Computed values

PET-OMat-S (machine-learned potential) gives intermetallic TiNb4 (R-3m, rhombohedral) a V/N of 18.1 Å³/atom.

r2SCAN meta-GGA predicts that intermetallic Cu3Ni (P63/mmc, hexagonal) has a V/N of 11.1 Å³/atom.

vdW-DF2 predicts that SrCaSn2Te2S2 (P2/m) has a V/N of 33.0 Å³/atom.

r2SCAN meta-GGA predicts that Cs2TlCl5 (cesium thallium chloride) (I4mm, tetragonal) has a V/N of 37.2 Å³/atom. As measured, Cs2TlCl5 (Pnma) has a volume of 32.49 Å³/atom (diffraction).

GGA-PBEsol predicts that MgLa2O4 (magnesium lanthanum oxide) (Imma, orthorhombic) has a V/N of 15.5 Å³/atom.

PET-MAD-S 1.6+D3(BJ) (machine-learned potential) predicts that CdLiNaSnTe4 (I-4, tetragonal) has a V/N of 34.6 Å³/atom.

r²SCAN+SOC predicts that bcc Ta (-1.2% strain applied along the [111] axis) has a V/N of 18.0 Å³/atom. In the lab, unstrained Ta (Im-3m) shows a volume of 18.01 Å³/atom (diffraction).

GGA-PBEsol predicts that ScZrTe (scandium zirconium telluride) (P4/nmm, tetragonal) has a V/N of 22.0 Å³/atom.

rVV10 gives AsGeSe (Pnna, orthorhombic) (+2.25% strain applied along the [010] axis) a V/N of 26.9 Å³/atom. Measurements on unstrained AsGeSe (Pnna) find a volume of 24.94 Å³/atom (diffraction).

TPSSh gives TiO2 (titanium oxide) (C2/m, monoclinic) a V/N of 11.8 Å³/atom. As measured, TiO2 (P42/mnm) has a volume of 10.38 Å³/atom (diffraction).

r2SCAN meta-GGA predicts that CdHgZn5Te7 (cadmium mercury zinc telluride) (R3m, rhombohedral) has a V/N of 30.4 Å³/atom.

GGA-PBEsol gives YInAl2N4 (yttrium indium aluminum nitride) (I-4, tetragonal) (+1.5% (001) biaxial strain) a V/N of 13.2 Å³/atom.

HSE03 gives MgLaAuGe2 (I-4m2) a V/N of 21.2 Å³/atom.

PBEsol+D4 gives BrCl2Cs (P63/mmc, hexagonal) a V/N of 47.8 Å³/atom.

SevenNet-l3i5 (machine-learned potential) gives intermetallic Ta4NiCo (I422, tetragonal) (+0.5% strain applied along the [001] axis) a V/N of 15.7 Å³/atom.

r²SCAN+SOC predicts that CuAgIn2S4 (I-4) has a V/N of 22.8 Å³/atom.

PET-OMAD-S (machine-learned potential) predicts that InGa3NAs3 (Cm) has a V/N of 20.7 Å³/atom.

BEEF-vdW gives ZnTiO3 (zinc titanium oxide) (P-1, triclinic) a V/N of 14.8 Å³/atom.

SevenNet-l3i5 (machine-learned potential) predicts that MgCaZn3O5 (magnesium calcium zinc oxide) (Imm2, orthorhombic) has a V/N of 13.3 Å³/atom.

GFN1-xTB (tight binding) gives GeBi2SeTe3 (R3m) (+1.2% biaxial strain in the (11-20) plane) a V/N of 27.7 Å³/atom.

PET-OMAD-S+D3(BJ) (machine-learned potential) predicts that Ga2AsSb (P-4m2) (+2.25% biaxial strain in the (001) plane) has a V/N of 25.1 Å³/atom.

HSE06 hybrid DFT predicts that γ-As2Rh2Sr (+1.2% strain applied along the [001] axis) has a V/N of 19.8 Å³/atom.

GGA-PBEsol predicts that C2GeTi3 (P63/mmc, hexagonal) (-0.8% (0001) biaxial strain) has a V/N of 11.9 Å³/atom.

MS-PBEl gives CaGeTe2 (P4/mmm, tetragonal) a V/N of 30.2 Å³/atom.

HSE06+D3(BJ) gives Ga2Te5 (gallium telluride) (C2/m, monoclinic) a V/N of 29.3 Å³/atom.

GGA-PBEsol predicts that intermetallic Y2NiZn (P4/mmm, tetragonal) has a V/N of 20.1 Å³/atom.

MACE-MPA-0 (machine-learned potential) predicts that intermetallic RhAl2In (I-4m2, tetragonal) has a V/N of 16.2 Å³/atom.

r²SCAN+D3(BJ) predicts that ZrTiSe6 (zirconium titanium selenide) (Pm, monoclinic) has a V/N of 22.8 Å³/atom.

r2SCAN meta-GGA predicts that ScAuGe (scandium gold germanide) (P63mc, hexagonal) (+1% strain applied along the [11-20] axis) has a V/N of 18.7 Å³/atom. In experiments on unstrained ScAuGe (P63mc), the volume is 18.34 Å³/atom (diffraction).

DFT-LDA predicts that BGaIn2Sb4 (Pmm2, orthorhombic) has a V/N of 27.5 Å³/atom.

SevenNet-l3i5 (machine-learned potential) predicts that As2Ga2InSb (Cm, monoclinic) has a V/N of 27.6 Å³/atom.

r2SCAN meta-GGA gives SSeZr4 (C2/m, monoclinic) a V/N of 21.2 Å³/atom.